{"compound": "ordered In₀.₈₇₅Al₀.₁₂₅P", "space_group": "F4̄3m", "method": "r2SCAN", "density [g/cm3]": 4.470, "average nearest-neighbor distance ⟨dNN⟩ [Å]": 2.500, "cell parameter a [Å]": 11.70, "avg. NN distance at the P site (4 neighbors) [Å]": 2.535}
{"compound": "ordered Mg₀.₅Hg₀.₅Te", "space_group": "R3m", "method": "PBEsol", "remark": "without LO-TO splitting", "highest phonon wavenumber at q = 0 (without LO–TO splitting) [cm-1]": 243}
{"compound": "Cd₃Sb₂S₄Te₂", "space_group": "R3̄m", "system": "at the lattice parameters of Ca₃Sb₂S₄Te₂", "method": "HSE06", "calculated direct gap Eg,dir [eV]": 1.504}
{"compound": "Ta2Pb2CGe3", "space_group": "Pmm2", "method": "MACE-MPA-0 (machine-learned potential)", "volume [Å³ per atom]": 24.3}
{"compound": "MoZn", "space_group": "P2₁/m", "method": "optB88-vdW", "calculated electronic band gap [eV]": 0.00}
{"compound": "ZnPt₅P", "space_group": "P4/mmm", "method": "PBEsol", "remark": "without LO-TO splitting", "highest phonon wavenumber at q = 0 (without LO–TO splitting) [cm-1]": 350}
{"compound": "Ni2Si", "space_group": "Fm-3m", "method": "PBEsol", "volume [Å³ per atom]": 12.1, "observed": "Ni2Si (P63/mmc): volume 10.51 Å³/atom (diffraction)"}
{"compound": "ordered CuIn₀.₅Ga₀.₅O₂", "space_group": "P2/m", "method": "BLYP", "remark": "doubtful: it includes the strain energy of another functional's geometry", "ΔHf [eV atom⁻¹]": -1.22}
{"compound": "MoN", "space_group": "P6₃/mmc", "system": "(112̄0) biaxial strain, ε = +2.4%", "method": "SevenNet-0 (machine-learned potential)", "strain energy [meV/atom]": 20.90, "mean in-plane stress σ∥ (positive = tensile) [GPa]": 13.87}
{"compound": "Cu2GaScTe4", "space_group": "I-4", "method": "r2SCAN", "ΔHf [eV atom⁻¹]": -0.54}
{"compound": "Ta₃CrMo₂", "space_group": "P4/mmm", "system": "at the lattice parameters of Ta₃WMo₂", "method": "r2SCAN", "calculated electronic band gap [eV]": 0.00}
{"compound": "ReB₂", "space_group": "R3̄m", "system": "(101̄0) biaxial strain, ε = +0.8%", "method": "LDA", "N(E) within ~0.2 eV of EF [states/eV per atom]": 0.291}